Simulation summary

Crystal & Space group & System & Functional & Average volume per atom [Å3/atom] & expt. \\
\hline
In$_3$Zn$_3$Pt$_2$PdZr$_3$ & Imm2, no. 44 & - & r²SCAN & 17.9 & - \\
lead metastannate & C2/m, no. 12 & - & BLYP & 16.6 & PbSnO3 (Fd-3m): volume = 15.39 Å³/atom (diffraction) \\
ordered Hf$_{0.5}$Ti$_{0.5}$SnC$_2$ & P3m1, no. 156 & - & GGA-PBEsol & 15.1 & - \\
Cu$_2$SrSiS$_3$Se & P1, no. 1 & (001) in-plane biaxial strain of +0.8% & r²SCAN & 21.5 & - \\
Hf$_2$B$_3$C & Imm2, no. 44 & - & HSE & 9.6 & - \\
Mo2Si3C5 & R3m & -0.5% uniaxial strain along [0001] & GGA-PBEsol & 11.2 & - \\
Zr-Ru-Ir-In compound ZrRuIrIn & I-4m2, no. 119 & - & r²SCAN & 16.9 & - \\
AlB$_3$N$_4$ & P-43m, no. 215 & -1% [110] uniaxial strain & GGA-PBEsol & 6.9 & - \\
SeAsPO$_6$F$_2$ & P3, no. 143 & - & SevenNet-l3i5+D3(BJ) (machine-learned potential) & 14.0 & - \\
ordered In$_{0.4}$Ga$_{0.6}$P$_{0.6}$As$_{0.4}$ & R3m, no. 160 & - & AM05 & 23.3 & - \\
La2PSe & R-3m & - & PET-OMAD-S (machine-learned potential) & 27.3 & - \\
Y2CuGa & P4/mmm & - & GGA-PBEsol & 21.1 & - \\